| Formula | Symmetry | System | Functional | Remark | Result | measured |
|---|---|---|---|---|---|---|
| YInN2 | P4/nmm | - | PBEsol | - | calculated direct gap E_g,dir 0.730 eV | - |
| Mg3Sb2 | P-3m1 | -1% biaxial strain in the (10-10) plane | PBEsol | without LO-TO splitting | maximum zone-center phonon frequency (no LO-TO splitting) 249 cm⁻¹ | - |
| Ta5NbN3 | Cm | under biaxial strain of -1% in the (001) plane | PET-MAD-S 1.6 (machine-learned potential) | - | E_strain 2.252 meV atom⁻¹; average in-plane stress (tensile positive) -2.801 GPa | - |
| SnGe7 | P3m1 | - | r²SCAN | doubtful: it includes the strain energy of another functional's geometry | heat of formation 0.04 eV/atom | - |
| hexagonal La2O3 | P-3m1 | +2% uniaxial strain along [0001], other dimensions held | PBE | - | lowest optical-branch frequency at the BZ center (negative for an imaginary mode) 93.65 cm⁻¹; ⟨ε_∞⟩ 4.725; long-wavelength index of refraction (isotropic average) 2.174; birefringence (n_e − n_o) -0.039 | unstrained La2O3 (P-3m1): electronic permittivity = 4 (refractive index squared), refractive index = 2.03 (at 589 nm, only one index listed) |
| BiNbSe4 | Cmmm | - | PBE | - | volume per atom 29.1 Å^3/atom | - |
| Ba2SrTi3O9 | Cmmm | under biaxial strain of +3% in the (001) plane | PBEsol | - | volume per atom 12.8 Å^3/atom | - |
| NbVCSi | P4/mmm | lattice fixed to that of NbTaCSi | PBEsol | - | density of states N(E) averaged over approximately E_F ± 0.2 eV 0.723 states/eV per atom; average Fermi velocity 3.993 10⁵ m/s | - |
| CoGa3 | P42/mnm | - | PBE | - | density of states N(E) averaged over approximately E_F ± 0.4 eV 0.389 states/eV per atom | - |
| W2MoSi6 | C2/m | -1% biaxial strain in the (010) plane | PBEsol | - | lowest optical-branch frequency at the BZ center (negative for an imaginary mode) 131.7 cm⁻¹ | - |
| Ga4TeSe3 | P3m1 | +1% [0001] uniaxial strain | PBE+D3(BJ) | - | electron band mass 0.09 m₀ | - |
| SnSi5C4Ge2 | Pmm2 | - | GFN1-xTB (tight binding) | - | volume per atom 14.7 Å^3/atom | - |
| HfSi5N8 | I-4 | - | HSE06@PBE | - | calculated E_gap 4.78 eV | - |
| MoOS | P4/nmm | - | WC | - | volume per atom 13.6 Å^3/atom | - |
| TaNb2C3 | R32 | -1.5% [0001] uniaxial strain | SCAN | - | density of states N(E) averaged over approximately E_F ± 0.2 eV 0.754 states/eV per atom | - |
| Sn5S2SeTe2 | I4mm | 1.5 GPa | PET-OMat-S (machine-learned potential) | - | volume per atom 28.4 Å^3/atom | - |
| LaB6 | Pm-3m | 6 GPa | MACE-MPA-0 (machine-learned potential) | - | volume per atom 10.1 Å^3/atom | LaB6 (Pm-3m) at ambient pressure: volume = 10.26 Å³/atom (diffraction) |
| BaI2 | R-3m | - | optB88-vdW | - | volume per atom 49.3 Å^3/atom | BaI2 (Pnma): volume = 42.18 Å³/atom (diffraction) |
| ZrOS | F-43m | - | r²SCAN | - | electron band mass 0.53 m₀ | - |
| Zn4Te2SSe | C2 | atomic ordering with Amm2 symmetry | Stillinger-Weber (force field) | - | volume per atom 24.9 Å^3/atom | - |
| ZnSiN2 | P3m1 | +1% [0001] uniaxial strain | PBE | - | E_strain 1.062 meV atom⁻¹; uniaxial tensile stress (negative in compression) 3.099 GPa | - |
| LaAgO2 | R-3m | 10 GPa | r²SCAN | - | static relative permittivity 10.0 | - |
| Cs2AuBiBr6 | P4/mmm | - | SevenNet-l3i5 (machine-learned potential) | - | heat of formation -1.09 eV/atom | - |
| Ge2CO6 | C2 | under biaxial strain of -1.6% in the (001) plane | PBEsol | - | volume per atom 10.9 Å^3/atom | - |